Calculated properties

compound & space group & system & method & remark & result & experimental value \\
\hline
CoAl3 & Cmcm & - & LDA & - & DOS within ~0.2 eV of E$_{F}$ 0.441 states/eV per atom & - \\
Mg$_{2}$NiCu$_{3}$ & R$\bar{3}$m, rhombohedral & - & PBEsol & - & DOS within ~0.2 eV of E$_{F}$ 0.355 states/eV per atom; polycrystalline shear modulus in the Voigt-Reuss-Hill approximation 52.99 GPa; Young's modulus (Voigt–Reuss–Hill average) 137.6 GPa; elastic stiffness c11 190.3 GPa; elastic stiffness c12 78.76 GPa; elastic stiffness c13 71.01 GPa & - \\
AlZn & I4$_{1}$/amd, tetragonal & - & PBEsol & - & average volume per atom 15.3 Å3/atom & - \\
Cu$_{2}$Hg$_{2}$In$_{2}$Te$_{3}$S$_{3}$ & P1, triclinic & - & r2SCAN & - & crystallographic density D$_{x}$ 6.303 g/cm³; mean nearest-neighbour distance 2.449 Å; a-axis lattice constant 7.339 Å; unit-cell parameter b 7.374 Å; c lattice constant 7.377 Å; average distance from Te to its 4 nearest neighbors 2.698 Å & - \\
Cs$_{3}$KH$_{4}$O$_{4}$ & P1, triclinic & - & r2SCAN & - & average volume per atom 17.6 Å3/atom & - \\
CaSc2O4 & P21/m & - & r2SCAN & - & formation enthalpy -3.63 eV/atom & - \\
Al$_{3}$In$_{3}$P$_{4}$As$_{2}$ & P3m1, trigonal & - & PBEsol & - & hole effective mass (harmonic mean over directions) 0.222 m0; polycrystalline shear modulus in the Voigt-Reuss-Hill approximation 35.74 GPa; Young's modulus (Voigt–Reuss–Hill average) 91.84 GPa; elastic stiffness c11 125.3 GPa; elastic stiffness c12 47.00 GPa & - \\
TiTa2NbC2 & Pm & - & MACE-MPA-0 (machine-learned potential) & - & frequency of the lowest Γ-point optical mode (negative values denote imaginary frequencies) 108.9 cm⁻¹ & - \\
PdCu$_{2}$Al$_{3}$ & P4/mmm, tetragonal & - & r2SCAN & - & formation enthalpy -0.45 eV/atom & - \\
LuCuS$_{2}$ & P3m1, trigonal & - & LDA & - & average volume per atom 18.2 Å3/atom & LuCuS2 (Pnma): volume = 20.06 Å³/atom (diffraction) \\
VIr2Zn & P4/mmm & at 4 GPa & HSE06 & - & frequency of the lowest Γ-point optical mode (negative values denote imaginary frequencies) 78.98 cm⁻¹ & - \\
tetragonal SiS$_{2}$ & I$\bar{4}$2d, tetragonal & - & LDA & - & formation enthalpy -0.75 eV/atom & SiS2 (Ibam): formation enthalpy = -250.6 kJ/mol (298 K) \\
Ge$_{3}$Si$_{7}$ & R3m, rhombohedral & +0.75% (0001) biaxial strain & Tersoff (force field) & - & frequency of the lowest Γ-point optical mode (negative values denote imaginary frequencies) 69.73 cm⁻¹ & - \\
GeO2 & I-4 & - & DD-PBE0 & - & calculated minimum direct band gap 7.910 eV & GeO2 (rutile, P42/mnm): band gap = 4.68 eV (10 K, optical absorption) \\
CaZr$_{2}$Pt$_{3}$ & P4/mmm, tetragonal & - & r2SCAN & - & average volume per atom 20.1 Å3/atom & - \\
WS$_{3}$ & P4/ncc, tetragonal & - & DD-r2SCANH+SOC & - & calculated energy band gap 1.55 eV & - \\
AuTi$_{2}$As$_{3}$ & P$\bar{4}$m2, tetragonal & - & PBEsol & - & DOS within ~0.2 eV of E$_{F}$ 0.520 states/eV per atom; polycrystalline shear modulus in the Voigt-Reuss-Hill approximation 41.13 GPa; Young's modulus (Voigt–Reuss–Hill average) 111.8 GPa; elastic stiffness c11 206.9 GPa; elastic stiffness c12 123.3 GPa; elastic stiffness c13 81.89 GPa & - \\
InAsO$_{4}$ & I4$_{1}$/a, tetragonal & - & PET-OMAD-S (machine-learned potential) & - & polycrystalline shear modulus in the Voigt-Reuss-Hill approximation 50.24 GPa; Young's modulus (Voigt–Reuss–Hill average) 135.7 GPa; elastic stiffness c11 284.9 GPa; elastic stiffness c12 138.4 GPa; elastic stiffness c13 106.9 GPa; elastic stiffness c33 161.4 GPa & - \\
Mo$_{2}$WRu$_{3}$Ni$_{6}$ & C2/m, monoclinic & - & vdW-DF & doubtful: it includes the strain energy of another functional's geometry & mixing energy relative to WRuNi$_{2}$ and MoRuNi$_{2}$ in the P4/mmm structure -0.335 meV atom⁻¹ & - \\
Sn$_{2}$TiS$_{2}$Se$_{4}$ & P$\bar{3}$m1, trigonal & +3% (0001) biaxial strain & rVV10 & - & average volume per atom 25.4 Å3/atom & - \\
In$_{5}$GaAs$_{3}$PSb$_{2}$ & P1, triclinic & +2.4% (010) biaxial strain & PET-MAD-S 1.6 (machine-learned potential) & without LO-TO splitting & highest-frequency Γ mode without LO–TO splitting 292 cm⁻¹ & - \\
Y$_{2}$SnTe$_{4}$ & C2/m, monoclinic & - & r2SCAN & - & average volume per atom 35.9 Å3/atom & - \\
chalcopyrite MgSiAs$_{2}$ & - & -1% (110) biaxial strain & sX-LDA & - & calculated minimum direct band gap 1.474 eV & unstrained MgSiAs2 (I-42d): band gap = 1.83 eV \\
In4P3Sb & Pmm2 & - & HISS+SOC & - & m$_{e}$* 0.08 m0 & - \\